## strontium aluminum niobate (P4/mmm), -1.6% (001) biaxial strain
LDA results
volume: 11.4 Å³/atom

## bismuth oxyselenide (I4/mmm), +1.2% (110) biaxial strain
PBEsol results
volume: 18.5 Å³/atom
lab value: unstrained Bi2O2Se (I4/mmm): volume 18.49 Å³/atom (diffraction)

## Al3GaIn2N6 (Cm), +0.8% uniaxial deformation along [010]
PBEsol results
volume: 12.2 Å³/atom

## MoCrBiAgO8 (I-4), -2% (110) biaxial strain
CHGNet 0.3.0 (machine-learned potential) results
volume: 13.3 Å³/atom